First-principles data

At the HSE06+BSE level, Ga2Si2O7 (C2/m) (uniaxial strain ε = -3.6% along [001]) shows a refractive index at 589 nm with excitons of 1.860.

According to r2SCAN, Li2Ge2Te3 (C2/m) has an energy of formation of -0.43 eV/atom.

At the r2SCAN level, GeSi5 (C222) (+3% biaxial strain in the (001) plane) shows a volume of 21.3 Å³/atom.

According to GAM, dimolybdenum carbide (Mo2C) (Pnma) (same cell size and shape as Nb2C) has a density of states within about 0.4 eV of the Fermi level of 0.700 states/eV per atom.

According to r2SCAN, TiV2C2 (R-3m) has a density of states within about 0.2 eV of the Fermi level of 0.329 states/eV per atom.

According to HSE06, spinel nickel germanate (uniaxial strain ε = -1.5% along [110]) has a density of 6.094 g/cm³, a mean distance to the nearest neighbour of 1.852 Å, a shortest distance from Ge to its first shell of neighbours of 1.771 Å, a longest distance from Ge to its first shell of neighbours of 1.774 Å and a mean transverse strain of 0.451 %.

At the HSE06 level, PbSrCu2Lu2S6 (Amm2) (uniaxial strain ε = -1.5% along [100]) shows a calculated smallest direct gap of 2.704 eV, a hole mass (harmonic mean over directions) of 1.728 m_e, an energy relative to the unstrained cell of 1.546 meV/atom and a uniaxial stress, positive in tension of -1.582 GPa.

At the PBEsol level, Rh2TaB4 (Immm) (same cell size and shape as TaCo2B4) shows an elastic Debye temperature of 743.9 K.

According to PBEsol, MoZrSi (Pnma) (+1.5% biaxial (001) strain at constant perpendicular cell length) has a density of states within about 0.4 eV of the Fermi level of 0.487 states/eV per atom, an energy relative to the unstrained cell of 9.743 meV/atom and a mean in-plane stress, positive in tension of 6.255 GPa.

According to PBEsol, Pb4HgS3Se2 (I4mm) has a volume of 25.7 Å³/atom.

At the rev-vdW-DF2 level, IF3 (P-1) (remark: doubtful: it relaxed to a cell whose proportions differ from the given one's by over 8%) shows a volume of 17.0 Å³/atom.

At the r2SCAN+D3(BJ) level, orpiment (arsenic trisulfide) (P2_1/c) ((010)-plane biaxial strain: +1%) shows a volume of 23.9 Å³/atom. In experiments on unstrained As2S3 (P21/c), the volume is 23.14 Å³/atom (diffraction).

At the LAK level, WTiHf2C4 (C2/m) (remark: doubtful: it includes the strain energy of another functional's geometry) shows an energy of formation of -0.76 eV/atom.

According to optB88-vdW, Ta4Zr2TiHfGe4 (P4mm) has a density of states within about 0.4 eV of the Fermi level of 0.546 states/eV per atom.

At the PBEsol level, NbSTe (Imma) shows a calculated band gap of 0.00 eV.

At the HLE17 level, FeIr3Ga2 (P4/mmm) shows a net moment of 0.70 μB/atom.